PBE run on LuAuSn [P6_3mc, No. 186] finished: density of states within about 0.2 eV of the Fermi energy = 0.147 states/eV per atom
PET-OMat-S (machine-learned potential) run on NiCuAl2 [P4/mmm, No. 123] finished: average volume per atom = 12.5 Å³ per atom
PET-MAD-S 1.6 (machine-learned potential) run on cubic barium chloride, at 4 GPa finished: average volume per atom = 29.8 Å³ per atom; vs expt.: BaCl2 (Fm-3m) at ambient pressure: volume = 32.95 Å³/atom (diffraction)
PBE+D3(BJ) run on 2H-tin(IV) sulfide [P-3m1, No. 164], at 0.5 GPa finished: computed minimum direct band gap = 1.627 eV; vs expt.: SnS2 (CdI2 type (C6), P-3m1) at ambient pressure: smallest direct gap = 2.88 eV (direct transition, optical absorption)
rigid-ion Morse (force field) run on α-quartz silicon dioxide finished: average volume per atom = 12.7 Å³ per atom; vs expt.: volume = 12.58 Å³/atom (diffraction)
PBEsol run on wurtzite cadmium(II) sulfide finished: average volume per atom = 24.8 Å³ per atom; vs expt.: volume = 25.12 Å³/atom (diffraction)
WC run on antiperovskite Ti3InC [Pm-3m] finished: density of states within about 0.2 eV of the Fermi energy = 0.678 states/eV per atom
mBJ run on ZnSiN2 [P3m1], +1% biaxial strain in the (0001) plane finished: directional harmonic mean hole mass ⟨1/m_h*⟩⁻¹ = 0.855 m₀
PBE run on rock-salt tantalum monocarbide [Fm-3m, No. 225], at 5 GPa finished: average volume per atom = 10.9 Å³ per atom; vs expt.: TaC (Fm-3m) at ambient pressure: volume = 11.04 Å³/atom (diffraction)
AM05 run on B3N2P [I-4m2, No. 119], -2% (100) biaxial strain finished: strain-induced change in total energy = 14.17 meV atom⁻¹, half-trace of the in-plane stress tensor (compression negative) = -15.11 GPa
PBEsol run on InGaAl2P4 [I-42m, No. 121] finished: lowest ω_opt(Γ) (< 0 if imaginary) = 95.22 cm^-1, κ_l,avg (300 K) = 27.23 W/(m·K), lattice thermal conductivity perpendicular to the c axis at room temperature = 29.58 W/(m·K), c-axis phonon thermal conductivity κ_ph at room temperature = 22.52 W/(m·K), directionally averaged lattice thermal conductivity at room temperature without isotope scattering = 27.43 W/(m·K)
PBEsol run on cubic zirconium mononitride, -2.25% (001) biaxial strain finished: density = 7.687 g/cc, nearest-neighbor distance averaged over all atoms = 2.225 Å, smallest first-neighbour distance of zirconium = 2.225 Å, longest Zr–X distance (X = first-shell neighbor) = 2.296 Å, strain perpendicular to the (001) plane = 0.888 %; vs expt.: unstrained ZrN (Fm-3m): density = 7.32 g/cm³ (theoretical density)